Simulation summary

Formula & Space group & System & experiment & Functional & Remark & Result \\
\hline
TiTaNbC3 & P3m1 & Sn substituting for Ta, 1 in 4 & - & LDA & - & substitution energy 5.98 eV \\
2H-WSSe & - & 2D slab, 2 monolayers & WSSe (P3m1): optical gap = 1.84 eV (film, 1 layer, photoluminescence band centre) & HSE06@PBE & - & theoretical band gap 1.52 eV \\
monoclinic Zr2CoNaF11 & C2/m, #12 & - & - & GGA-PBE & - & largest spin moment on one atom 2.722 μB \\
monoclinic Sn3TaSe8 & C2/m, #12 & 2D slab, 2 monolayers & - & r²SCAN+rVV10 & doubtful & density of states within about 0.2 eV of the Fermi level 0.229 states/eV per atom \\
Pt2Al3 & P-3m1 & (10-10) surface, 14.6 Å film & - & PET-MAD-S 1.6 (machine-learned potential) & - & surface energy 2.04 J/m2 \\
luzonite-type InGa3P4 & P-43m & - & - & SCAN & - & energy of mixing from InP and GaP in the F-43m structure 24.95 meV/atom \\
(100) orthorhombic NiIrSi2 surface & Pmn2_1, #31 & slab thickness = 7.0 Å & - & GGA-PBE & - & mean distance to the nearest neighbour 2.309 Å; distance between the film's outermost nuclei 5.115 Å; shortest distance between two atoms 2.246 Å \\
Y2Sc2InN5 & C2/m & neutral N vacancy (next to 2 In, 1 Sc and 3 Y), 30-atom cell, from the pure elements & - & PET-OMAD-S (machine-learned potential) & - & defect formation energy 2.63 eV \\
orthorhombic SnHf2SiO8 & Immm, #71 & - & - & GGA-PBEsol & - & hole mass (harmonic mean over directions) 1.625 m_e \\
tetragonal Ga2Zr3 & P4/mbm, #127 & - & - & LDA & - & density of states within about 0.2 eV of the Fermi level 1.058 states/eV per atom \\
monoclinic La2BaCl8 & C2/m, #12 & - & - & GGA-PBEsol & - & shortest distance between two atoms 2.857 Å \\
rhombohedral Sc5N4P & R-3m, #166 & neutral scandium-site vacancy (site 2 of 3), 30-atom supercell & - & r²SCAN & - & density of states within about 0.4 eV of the Fermi level 0.093 states/eV per atom \\